1. Ba3Sc4O9 [R-3]: DFT (r2SCAN) (remark: without LO-TO splitting) maximum zone-center phonon frequency (no LO-TO splitting) 725 cm-1
2. SrCO3 [R3m], +2% uniaxial strain along [1-100], other dimensions held: r²SCAN+D3(BJ)-ATM (remark: without LO-TO splitting) maximum zone-center phonon frequency (no LO-TO splitting) 1437 cm-1 [experiment: unstrained SrCO3 (Pnma): highest zone-centre phonon 1546 cm⁻¹ (298 K, Raman spectroscopy)]
3. TiZrPb2O6 [Cm]: DFT-PBEsol (remark: without LO-TO splitting) maximum zone-center phonon frequency (no LO-TO splitting) 715 cm-1
4. CrTiSi3C5 [P3m1]: HSEsol (remark: without LO-TO splitting) maximum zone-center phonon frequency (no LO-TO splitting) 857 cm-1
5. CMo2 [P-3m1], biaxially strained by +1.5% in the (10-10) plane, cell otherwise fixed: hybrid DFT (HSE06) (remark: without LO-TO splitting) maximum zone-center phonon frequency (no LO-TO splitting) 620 cm-1
6. Al2V2Zr [P4/mbm]: hybrid DFT (HSE06) (remark: without LO-TO splitting) maximum zone-center phonon frequency (no LO-TO splitting) 467 cm-1
7. ZnCuNi2 [C2/m]: DFT-PBEsol (remark: without LO-TO splitting) maximum zone-center phonon frequency (no LO-TO splitting) 286 cm-1
8. Al4AuPt5Ca2 [Cmmm], -0.75% strain applied along the [001] axis: DFT (r2SCAN) (remark: without LO-TO splitting) maximum zone-center phonon frequency (no LO-TO splitting) 433 cm-1
9. InSrAs [P3m1]: WC (remark: without LO-TO splitting) maximum zone-center phonon frequency (no LO-TO splitting) 167 cm-1
10. In4GaNSb4 [R3m]: PET-MAD-S 1.6 (machine-learned potential) (remark: without LO-TO splitting) maximum zone-center phonon frequency (no LO-TO splitting) 522 cm-1
11. ZrRhAu2 [P4/mmm]: DFT (r2SCAN) (remark: without LO-TO splitting) maximum zone-center phonon frequency (no LO-TO splitting) 182 cm-1
12. SnNaAs [P3m1]: DFT-PBEsol (remark: without LO-TO splitting) maximum zone-center phonon frequency (no LO-TO splitting) 218 cm-1